Ag2CaCl2H2 [P4/mmm, tetragonal] by r2SCAN+D3(BJ) => enthalpy of formation -0.46 eV/atom
PTe3Ti, nanosheet by PBEsol => enthalpy of formation -0.24 eV/atom
GeNi2Si3Ti2 [Pm, monoclinic] by WC (remark: doubtful: it includes the strain energy of another functional's geometry) => enthalpy of formation -0.46 eV/atom
Nb2ReZr [P2/m, monoclinic] by PBEsol => enthalpy of formation -0.07 eV/atom
In3GaAlSb5 [Cm] by SevenNet-l3i5 (machine-learned potential) => enthalpy of formation -0.13 eV/atom
Al2HfMgO6 [P4/mmm, tetragonal] by MACE-MPA-0+D3(BJ) (machine-learned potential) => enthalpy of formation -2.88 eV/atom
ScAlPAs [Pmm2] by SevenNet-0 (machine-learned potential) => enthalpy of formation -0.71 eV/atom
GaInS3 [P63/mmc, hexagonal] by PBE => enthalpy of formation -0.48 eV/atom
SiTi [Cmmm, orthorhombic], input structure: Cmmm, No. 65 by PBEsol => enthalpy of formation -0.62 eV/atom [measured: SiTi (Pnma): formation enthalpy -143 kJ/mol (mass spectrometry)]
AlInS6Sc2 [R3, rhombohedral] by PBEsol => enthalpy of formation -1.35 eV/atom
Ni12SbSn3 [Pmm2, orthorhombic] by MACE-MPA-0 (machine-learned potential) => enthalpy of formation -0.17 eV/atom
BiO2SbSe2 [Cmmm, orthorhombic] by r2SCAN (remark: doubtful: it includes the strain energy of another functional's geometry) => enthalpy of formation -0.48 eV/atom